Computed values

DFT-r2SCAN gives Nd₃N₂S (space group #164) (remark: 4f moments left out) a total magnetic moment per atom of 0.00 Bohr magnetons per atom.
r2SCAN+rVV10 predicts that an In₃SbTe₂(103) slab (space group #71) has a surface formation energy of 0.42 J/m².
DFT-HSE06 gives Ta₂O₃Cl₃ (space group #123) a cell volume per atom of 30.2 Å³/atom.
r2SCAN+rVV10 gives ErOCl (space group #166) a formation energy from the elements of -3.57 eV atom⁻¹. In experiments on it, the formation enthalpy is -1003 kJ/mol (powder, 298 K, oxide melt drop solution calorimetry).
DFT-r2SCAN predicts that Na₄WO₅ (space group #2) has a total magnetic moment per atom of 0.00 Bohr magnetons per atom.
r2SCAN+rVV10 gives an AgScP₂Se₆(0001) slab (space group #163) an ionization potential (IP) of 5.92 eV.
DFT-r2SCAN gives a Co₂NiPt(001) slab (space group #63) a surface formation energy of 2.06 J/m².
Boltzmann equation in PET-MAD, on a structure that the potential relaxed and DFT didn't predicts that ordered In₀.₂Al₀.₈N (space group #82) (temperature: 300) has a relative coherence contribution to the lattice thermal conductivity at room temperature (BTE, machine-learned potential) of 0.00 %, a MLIP-BTE ratio of four-phonon to total scattering for heat-conducting modes at room temperature of 2.0 %, a Λ at κ_cum/κL = 0.5 (MLP-based phonon BTE, 300 K) of 377.7 nm, a BTE-calculated a-axis lattice thermal conductivity κL at room temperature using a machine learning potential (MLP) of 72.88 W m⁻¹ K⁻¹, a lattice thermal conductivity κb at room temperature from BTE calculations with an ML potential of 72.88 W m⁻¹ K⁻¹ and a κL along c at room temperature (MLIP-BTE) of 67.91 W m⁻¹ K⁻¹.
optB86b-vdW predicts that Po2Te (space group P3112) has a total magnetic moment per atom of 0.00 Bohr magnetons per atom.
r2SCAN+U gives NaNbSb₂O₆ (space group #205) a cell volume per atom of 15.8 Å³/atom.
DFT-r2SCAN gives LiBeSb (space group #216) a cell volume per atom of 17.0 Å³/atom. Measurements on LiBeSb (P63mc) find a volume of 16.78 Å³/atom (diffraction).
DFT-r2SCAN gives CaTiTa₃V₂Co₂Ru₄Sb₇ (space group #160) a formation energy from the elements of -0.47 eV atom⁻¹.
r2SCAN+U predicts that MgMo₂O₄ (space group #227) has a formation energy from the elements of -2.25 eV atom⁻¹.
r2SCAN+rVV10 gives a (NO)F·3HF(311̄) slab (space group #9) a surface formation energy of 0.19 J/m².
DFT-r2SCAN predicts that the (001) surface of Li13Cr3Mn2Si10HF10 (space group P4mm) (remark: perhaps lowered by a distortion) has a surface formation energy of 1.18 J/m².
DFT-r2SCAN gives an orthorhombic perovskite LaGaO₃(120) slab a surface formation energy of 1.30 J/m².
AMSET, without screening, in r2SCAN with spin-orbit coupling predicts that 1T-SnSe₂ (space group #164) (temperature: 300, carriers: holes, doping: 20) has a hole mobility at room temperature (AMSET) of 28 cm2/V·s, a Seebeck coefficient with 10²⁰ holes per cm³ at 300 K by AMSET of 207 μV/K and an AMSET power factor S²σ at optimal hole doping at room temperature of 14.5 μW/(cm K²).
DFT-r2SCAN predicts that the (120) surface of HfTiO4 (space group Pca21) has a surface formation energy of 1.32 J/m².
r2SCAN+rVV10 predicts that PbSnS₂ (space group #14) has a mass per unit volume of 6.38 g/cm^3, a decomposition energy (negative if stable) of -1 meV/atom and a cohesive energy of 3.78 eV atom⁻¹. As measured, PbSnS2 (teallite, Pnma) has a density of 6.36 g/cm³ (measured specific gravity).
r2SCAN+rVV10 gives Mg₂PtAu (space group #225) a mass per unit volume of 11.27 g/cm^3, a decomposition energy (negative if stable) of 23 meV/atom, a cohesive energy of 4.10 eV atom⁻¹ and a D(EF) of 0.28 per eV per atom.
r2SCAN+rVV10 gives Ge2SeS (space group P21/m) a formation energy from the elements of -0.24 eV atom⁻¹.
strained cells' stresses (r2SCAN+rVV10) predicts that AgAuInAlTe₄ (space group #82) (temperature: 300, bands: hse06, carriers: electrons, doping: 19) has a longitudinal modulus used as AMSET input of 73 GPa.
r2SCAN+rVV10 gives MnGa₂GeN₄ (space group #121) a formation energy from the elements of -0.55 eV atom⁻¹.
the Bethe-Salpeter equation for an X-ray absorption spectrum (on r2SCAN's bands) gives PF3 (space group P213) a Bethe–Salpeter P 1s photoabsorption cross section at the lowest-energy peak of 1.26 Mb.